Calculated properties

Task: estimate the HSE06 hybrid DFT result for YInAl2N4 in I-4.
Answer: atomic volume 13.2 Å3/atom

Q: What does MACE-MPA-0 (machine-learned potential) give for ordered Cd₀.₂Zn₀.₈O in R3m, rhombohedral (biaxial ε_∥ = +2%, (0001) plane)?
A: The atomic volume is 13.6 Å3/atom.

Q: What does r2SCAN meta-GGA give for Ag₂HgPbS₂SeTe in P1, triclinic?
A: The atomic volume is 28.4 Å3/atom.

In experiments on unstrained CeCuGe (P63/mmc), the volume is 20.97 Å³/atom (diffraction).
Q: What does HSE06 hybrid DFT give for CeCuGe in P6₃/mmc, hexagonal (biaxial ε_∥ = -1.6%, (0001) plane)?
A: The atomic volume is 21.1 Å3/atom.

Q: What does DFT (PBEsol) give for Ga₂LaTi₂ in I4/mmm, tetragonal?
A: The atomic volume is 20.6 Å3/atom.

Q: What does vdW-DF2 give for CuTiZr in P4/nmm, tetragonal?
A: The atomic volume is 18.2 Å3/atom.

Q: What does SevenNet-0 (machine-learned potential) give for BeCdZn2O4 in R3m?
A: The atomic volume is 12.0 Å3/atom.

Task: estimate the rSCAN result for H₃Na₂Rb in Immm, orthorhombic (-0.75% strain applied along the [001] axis).
Answer: atomic volume 18.1 Å3/atom